First-principles data

HSE06 hybrid DFT run on Ba₂CrSbSO₅ (space group I4mm) finished: average volume per atom = 15 Å^3/atom
MACE-MPA-0 (machine-learned potential) run on CsCdClBr₂ (space group P2₁/m) finished: formation energy per atom = -1.5 eV per atom
r2SCAN meta-GGA run on AgCuIn₂Te₄ (space group I-42m), biaxial ε_∥ = -2%, (001) plane finished: E_strain = 4.208 meV per atom, direction-averaged in-plane stress σ_ip (positive for tension) = -1.070 GPa
DFT-LDA run on MgGeO₃ ilmenite finished: formation energy per atom = -2.5 eV per atom; vs measured: MgGeO3 (phase not stated): formation enthalpy -1208.3 kJ/mol (298 K)
DFT (PBEsol) run on In₅AlAs₃Bi₃ (space group P3m1), uniaxial strain ∥ [11-20]: -2% finished: min. optical phonon freq. at Γ (imag. as negative) = 17.15 cm⁻¹
DFT (PBEsol) run on Rh₃Si₂ (space group C2/m) finished: mean density of states in a window of roughly ±0.4 eV centred on E_F = 0.249 states/eV per atom, highest Γ-point phonon frequency of the simulation cell = 435.1 cm⁻¹
HSE06 hybrid DFT run on CsCl-type PdCu finished: formation energy per atom = -0.2 eV per atom; vs measured: formation enthalpy -25.3 kJ/mol
PET-MAD-S 1.6 (machine-learned potential) run on ZnHfN₂ (space group R-3m) finished: average volume per atom = 11 Å^3/atom